Computed values

Compound & Symmetry & System & lab value & Functional & Remark & Result \\
\hline
Ni₂TbSi₂ & I4/mmm & - & - & r²SCAN & doubtful: it includes the strain energy of another functional's geometry & energy of formation -0.8 eV per atom \\
VSb₃Se₈ & R-3m & isolated sheet, 1L & - & HSE06+D3(BJ) & - & density of states within about 0.2 eV of the Fermi level 0.122 states/eV per atom; largest spin moment on one atom 2.063 μB \\
BaCuSe2 & P4/nmm & (100) surface, 9.1 Å film & - & rev-vdW-DF2 & doubtful: it includes the strain energy of another functional's geometry & surface energy 0.6 J/m² \\
MgZnO2 & P4/nmm & (100) surface, 7.5 Å film & - & HSE & - & ionization potential 5.3 eV \\
RhNaK₂H₆ & P-3m1 & neutral v_H, 30 atoms/cell & - & GGA-PBEsol & - & computed widest gap near the Fermi level 1.272 eV; computed gap between filled and empty levels 0.548 eV \\
Fe3Ga & Cmcm & - & Fe3Ga (Fm-3m): ordered moment 1.7 μB (for Fe) & GGA-PBEsol & - & density of states within about 0.4 eV of the Fermi level 0.832 states/eV per atom; spin polarisation near the Fermi level -4.27 %; largest spin moment on one atom 2.152 μB \\
kesterite-type ZnCu₂GeTe₄ & - & Ti_Cu (site 2 of 2), 1/8 substitution & - & HSE & - & computed gap between filled and empty levels 0.000 eV \\
Li₄Cs₂AsSb & Pmm2 & Pt_Li (next to 1 As, 3 Li and 2 Sb), 1/16 substitution & - & RS-DDH & - & largest spin moment on one atom 0.228 μB \\
Ga₄V₂Zr & I4/mmm & - & - & GGA-PBEsol & - & bulk modulus 147 GPa \\
VCu₃Ba₂S₆ & C2/c & Cl_S (4-fold site), 1/12 substitution & - & HSE & doubtful: it includes the strain energy of another functional's geometry & substitution energy -0.2 eV \\
CdNaSbS₃ & C2/c & neutral v_S (6-fold site), 24 atoms/cell & - & HISS & - & computed widest gap near the Fermi level 1.465 eV; computed gap between filled and empty levels 1.465 eV \\
Al₂IrLa & Cmcm & - & - & GGA-PBEsol & - & density of states within about 0.2 eV of the Fermi level 0.605 states/eV per atom \\